Crystal; Symmetry; System; Functional; Volume [Å³ per atom]; observed
YScAl2N4; P4mm; -; LC-ωPBE; 10.8; -
B2 CoGa; No. 221; -1% uniaxial deformation along [001]; SG4; 11.5; unstrained CoGa (Pm-3m): volume = 11.92 Å³/atom (diffraction)